First-principles data

| Compound | Space group | System | Theory | Remark | Result | lab value |
|---|---|---|---|---|---|---|
| ordered LiTa0.5Nb0.5O3 | R3, rhombohedral | - | PBE0@PBE | - | calculated smallest valence-to-conduction band gap at the same k-point 6.732 eV | - |
| AgCuS | Cmcm, orthorhombic | under biaxial strain of +3% in the (001) plane | DFT (PBE) | - | atomic volume 19.8 Å³/atom | unstrained AgCuS (Cmcm): volume 18.00 Å³/atom (diffraction) |
| HgZnSSe | P3m1 | +1% biaxial strain in the (11-20) plane, other dimensions held | DFT (PBEsol) | - | calculated Eg 0.00 eV | - |
| TaCr5N6 | P-6m2, hexagonal | under an applied pressure of 12 GPa | PET-OMAD-S (machine-learned potential) | - | atomic volume 8.1 Å³/atom | - |
| ZrNbSi2 | Pmmm, orthorhombic | under an applied pressure of 5 GPa | PET-OMAD-S (machine-learned potential) | - | wavenumber of the lowest-lying optical phonon at the Brillouin zone centre (negative if imaginary) -51.87 cm^-1 | - |
| ordered Cd0.5Zn0.5Se | P6_3mc, hexagonal | under biaxial strain of +3% in the (0001) plane | DFT (r2SCAN) | - | atomic volume 26.6 Å³/atom | - |
| MoSeTe | P-3m1 | -3.6% biaxial strain in the (0001) plane | optB88-vdW | without LO-TO splitting | highest phonon wavenumber at q = 0 (without LO–TO splitting) 315 cm^-1 | - |
| ordered Ga0.5Al0.5P | R3m, rhombohedral | - | DFT (PBEsol) | - | effective mass of electrons 0.25 m_0 | - |
| VMo2Si6 | Fmmm, orthorhombic | - | RPBE | - | calculated Eg 0.00 eV | - |
| FePdNi2 | R3m, rhombohedral | under uniaxial strain of -1% in the [0001] direction | DFT (r2SCAN) | - | density of states within about 0.2 eV of the Fermi energy 0.983 states/eV per atom; average Fermi velocity 3.211 10⁵ m/s; spin polarization near the Fermi level -71.57 %; maximum atom-resolved spin moment 3.043 μB; E_strained − E_unstrained 1.183 meV/atom; tension-positive uniaxial stress -2.753 GPa | - |
| TiMoS4 | P-6m2, hexagonal | under uniaxial strain of +0.75% in the [1-100] direction | GFN1-xTB (tight binding) | doubtful: it relaxed to a cell whose proportions differ from the given one's by over 8% | E_strained − E_unstrained 0.405 meV/atom; tension-positive uniaxial stress 0.899 GPa | - |
| Co2Al9 | P2_1/c, monoclinic | with the lattice vectors of Ir2Al9 | DFT (PBE) | - | mean distance to the closest neighbouring atom 2.498 Å; mean distance between the cobalt site and the 9 closest atoms 2.528 Å | - |